Calculated properties

At the DFT-PBEsol level, HgPd<sub>7</sub> (space group Fm-3m) (remark: doubtful) shows a DOS within ~0.2 eV of E<sub>F</sub> of 1.609 states/eV per atom. According to DFT-r2SCAN, Sr2AgGa (space group R3m) (on the lattice of Sr2CuGa) has a DOS within ~0.2 eV of E<sub>F</sub> of 0.843 states/eV per atom and an average v<sub>F</sub> of 3.274 10⁵ m/s. At the r2SCAN-L level, CuRuMg<sub>2</sub> (space group P4/mmm) (+3% biaxial strain in the (110) plane) shows a DOS within ~0.2 eV of E<sub>F</sub> of 0.477 states/eV per atom, an average v<sub>F</sub> of 4.255 10⁵ m/s, an E(ε) − E(0) of 14.03 meV per atom and an average in-plane normal stress (+ tensile, − compressive) of 5.142 GPa. At the TM level, PtRhV<sub>2</sub> (space group Cmmm) shows a DOS within ~0.2 eV of E<sub>F</sub> of 0.881 states/eV per atom and an average v<sub>F</sub> of 4.106 10⁵ m/s. According to rVV10, Nb<sub>2</sub>PdS<sub>6</sub> (space group C2/m) (at 0.5 GPa) has a DOS within ~0.2 eV of E<sub>F</sub> of 0.173 states/eV per atom. At the DFT-PBEsol level, FeYC<sub>2</sub> (space group P4/nmm) (on the lattice of LuFeC2) shows a DOS within ~0.2 eV of E<sub>F</sub> of 0.505 states/eV per atom, an electron spin polarization in an energy window around E<sub>F</sub> of -40.49 %, a maximum local spin moment of 0.818 μB, a magnetocrystalline anisotropy energy (MAE, easy axis positive) of 0.003 meV per atom, a volumetric magnetocrystalline anisotropy K<sub>mc</sub> (positive for easy axis, negative for easy plane) of 0.038 MJ/m³ and a local orbital moment on the most magnetic species of 0.020 μB. At the SCAN level, CrB-type YGe shows a DOS within ~0.2 eV of E<sub>F</sub> of 0.467 states/eV per atom and an average v<sub>F</sub> of 5.050 10⁵ m/s. According to WC, PbInCo<sub>2</sub>Ir<sub>2</sub>Hf<sub>2</sub> (space group P-4m2) has a DOS within ~0.2 eV of E<sub>F</sub> of 0.358 states/eV per atom, an electron spin polarization in an energy window around E<sub>F</sub> of 46.08 % and a maximum local spin moment of 1.276 μB. According to DFT-HSE06, NiSiP<sub>2</sub> (space group P-4m2) has a DOS within ~0.2 eV of E<sub>F</sub> of 0.232 states/eV per atom and an average v<sub>F</sub> of 7.797 10⁵ m/s. At the DFT-PBEsol level, Ga<sub>5</sub>MgPt<sub>4</sub> (space group Cm) (+2% uniaxial strain along [001], other dimensions held) shows a DOS within ~0.2 eV of E<sub>F</sub> of 0.269 states/eV per atom, an E(ε) − E(0) of 4.060 meV per atom and a uniaxial normal stress (compression negative) of 3.850 GPa. At the WC level, Sn<sub>2</sub>Co<sub>4</sub>Mo<sub>3</sub> (space group P-3m1) (+2.25% shear strain between [1-100] and [0001]) shows a DOS within ~0.2 eV of E<sub>F</sub> of 1.147 states/eV per atom, an electron spin polarization in an energy window around E<sub>F</sub> of -30.07 % and a maximum local spin moment of 1.343 μB. According to DFT-PBEsol, Ru<sub>2</sub>CdP (space group Cmcm) has a DOS within ~0.2 eV of E<sub>F</sub> of 0.708 states/eV per atom. According to MS-B86bl, Al<sub>3</sub>MnNi<sub>2</sub>Y<sub>3</sub> (space group P-62m) (-2.25% biaxial strain in the (0001) plane, other dimensions held) has a DOS within ~0.2 eV of E<sub>F</sub> of 0.641 states/eV per atom, an electron spin polarization in an energy window around E<sub>F</sub> of 17.98 % and a maximum local spin moment of 2.923 μB. At the SOGGA11 level, Co<sub>2</sub>NiNb (space group P4/mmm) shows a DOS within ~0.2 eV of E<sub>F</sub> of 0.772 states/eV per atom, an average v<sub>F</sub> of 2.255 10⁵ m/s, an electron spin polarization in an energy window around E<sub>F</sub> of -36.27 %, a maximum local spin moment of 0.336 μB, a magnetocrystalline anisotropy energy (MAE, easy axis positive) of -0.004 meV per atom and a volumetric magnetocrystalline anisotropy K<sub>mc</sub> (positive for easy axis, negative for easy plane) of -0.059 MJ/m³. According to DFT-PBEsol, Fe<sub>2</sub>La<sub>2</sub>O<sub>3</sub>S<sub>2</sub> (space group I4/mmm) (+2.4% uniaxial strain along [110], other dimensions held) has a DOS within ~0.2 eV of E<sub>F</sub> of 0.451 states/eV per atom, an electron spin polarization in an energy window around E<sub>F</sub> of -53.00 %, a maximum local spin moment of 3.144 μB, an E(ε) − E(0) of 4.928 meV per atom and a uniaxial normal stress (compression negative) of 4.387 GPa. As measured, unstrained Fe2La2O3S2 (anti-Sr2MnO2Mn2Sb2 type, tetragonal, I4/mmm) has an ordered moment of 3.3 μB (for Fe, 1.8 K, neutron powder diffraction). At the DFT-r2SCAN level, NbSn<sub>3</sub>N (space group Pm-3m) shows a DOS within ~0.2 eV of E<sub>F</sub> of 0.592 states/eV per atom. According to DFT-PBEsol, In<sub>4</sub>N<sub>2</sub>PAs (space group P3m1) has a DOS within ~0.2 eV of E<sub>F</sub> of 0.152 states/eV per atom. According to DFT-PBEsol, SmScSi (space group I4/mmm) (-1.2% biaxial strain in the (100) plane) has a DOS within ~0.2 eV of E<sub>F</sub> of 3.878 states/eV per atom, an electron spin polarization in an energy window around E<sub>F</sub> of 90.48 %, a maximum local spin moment of 5.467 μB, an E(ε) − E(0) of 1.612 meV per atom and an average in-plane normal stress (+ tensile, − compressive) of -1.369 GPa. According to LDA (VWN), NiPd<sub>4</sub>Ru<sub>4</sub> (space group I4/mmm) has a DOS within ~0.2 eV of E<sub>F</sub> of 1.459 states/eV per atom. At the rSCAN level, PdPtGeSi (space group P4mm) shows a DOS within ~0.2 eV of E<sub>F</sub> of 0.172 states/eV per atom and an average v<sub>F</sub> of 8.478 10⁵ m/s. According to MVS, V<sub>2</sub>WSe<sub>4</sub>Te<sub>2</sub> (space group P3m1) (spins ferromagnetic) has a DOS within ~0.2 eV of E<sub>F</sub> of 0.261 states/eV per atom, an electron spin polarization in an energy window around E<sub>F</sub> of -30.09 % and a maximum local spin moment of 1.087 μB. At the MVS level, SnSc<sub>4</sub>Se<sub>3</sub> (space group Cmmm) (on the lattice of Sc4GeSe3) shows a DOS within ~0.2 eV of E<sub>F</sub> of 0.409 states/eV per atom. At the DFT-r2SCAN level, Hg<sub>3</sub>Pb<sub>2</sub>SeTe<sub>4</sub> (space group I4mm) shows a DOS within ~0.2 eV of E<sub>F</sub> of 0.362 states/eV per atom. According to DFT-r2SCAN, CaAg6Ge2 (space group P4/mmm) (+2% biaxial strain in the (001) plane, other dimensions held) has a DOS within ~0.2 eV of E<sub>F</sub> of 0.264 states/eV per atom, an E(ε) − E(0) of 7.695 meV per atom and an average in-plane normal stress (+ tensile, − compressive) of 3.030 GPa.